In the lab, Mo (Im-3m) shows a volume of 15.57 Å³/atom (diffraction). With DFT (r2SCAN), we obtain for fcc Mo a V/N of 16 Å³ per atom.